Simulation summary

With r²SCAN+rVV10, we obtain for Sc8SnSb5 [I-4] a bulk modulus of 79 GPa. Calculations on CdAl4Sb4S [R3m, no. 160] with r2SCAN yield a bulk modulus of 55 GPa. Calculations on the (110) surface of ZrB12 [Fm-3m] with r2SCAN (remark: perhaps lowered by a distortion) yield a surface energy of 2.60 J/m². Calculations on the (100) surface of ScGaO3 [C2/m] with G0W0@r²SCAN, with the vacuum from r²SCAN yield an ionisation energy by G0W0 at the most stable face of 8.01 eV and an electron affinity by G0W0 at the most stable face of 1.96 eV. Calculations on ZnTe [F-43m] with an optimally tuned hybrid (PBE-based, with a spin-orbit correction) yield a computed excess of the least direct gap over the band gap, by the optimally tuned hybrid of 0.00 eV. With r2SCAN, we obtain for Zr2AlN [P63/mmc] an elongation of the equilibrium shape of 1.34, a flatness of the equilibrium shape of 1, a share of the equilibrium shape on its main form of face of 38 %, a mean surface energy of the equilibrium shape of 1.809 J/m², a formation energy of a 5 nm particle of -0.966 eV per atom and a sphericity of the equilibrium shape of 0.94. Calculations on ScCo3C [Pm-3m, no. 221] with r2SCAN yield a largest atomic moment of 1.25 μB, a magnetisation of 0.67 T, a size of the spin polarisation at Fermi level of 28 % and a lead of parallel spins over the best other order of 23 meV per magnetic atom. Calculations on the (0001) surface of ThFe5 [P6/mmm] with r2SCAN yield a surface energy of 2.04 J/m². With r2SCAN, we obtain for Rh2GaGe2(11-20) surface [P-3m1, no. 164] a work function of 4.82 eV. With r2SCAN, we obtain for NdNi2Al5 [Immm, no. 71] (remark: 4f moments left out) a net magnetic moment of 0.00 μB per atom. Calculations on TmBi2O4I [P4/mmm, no. 123] with HSE06 (remark: 4f levels left out) yield a computed band gap of 2.22 eV. Calculations on NdBi2TiNbO9 [P21, no. 4] with r2SCAN yield a density of 7.55 g/cm³ and an energy above competing phases of -5 meV/atom. Calculations on Sr8Pd23MoO32 [I-4m2, no. 119] with HSE06 (remark: the magnetic order is undecided) yield a largest atomic moment of 1.31 μB and a magnetisation of 0.04 T. Calculations on BaCu4As2(11-26) surface [R-3m, no. 166] with PBEsol yield a surface energy of 0.84 J/m². Calculations on LiMgInSe3 [Cm, no. 8] with r²SCAN+rVV10 yield a formation energy of -1.15 eV per atom. Calculations on IrIn6(102) surface [P4/mmm, no. 123] with r2SCAN yield a work function of 4.01 eV. With HSE06, we obtain for SrSn3O4 [P-62c, no. 190] a volume of 18.2 Å³ per atom. With r2SCAN, we obtain for La11ScGa20O48(011) surface [F222, no. 22] a surface energy of 1.22 J/m². Calculations on TiZn2In [P4/mmm, no. 123] with r²SCAN+rVV10 yield a net magnetic moment of 0.00 μB per atom. Calculations on Co3H [P63/mmc, no. 194] with r2SCAN yield a formation energy of 0.05 eV per atom. Calculations on Nb3Zn3C(211) surface [Fd-3m, no. 227] with r2SCAN yield a surface energy of 2.33 J/m². Calculations on nickel incorporated on the gallium sublattice in monoclinic CaGa2O4 with the study of a defect (r²SCAN, against HSE06's band edges) yield a defect's formation energy in mid-gap, under the growth that favours it of 1.25 eV. Calculations on Na2NiO2 [Cmc21, no. 36] with r²SCAN+U yield a volume of 11.6 Å³ per atom. In experiments on it, the volume is 11.84 Å³/atom (diffraction). With r2SCAN, we obtain for Zr4NbC5(110) surface [I4/mmm, no. 139] an adsorption energy of F by r2SCAN of -1.206 eV.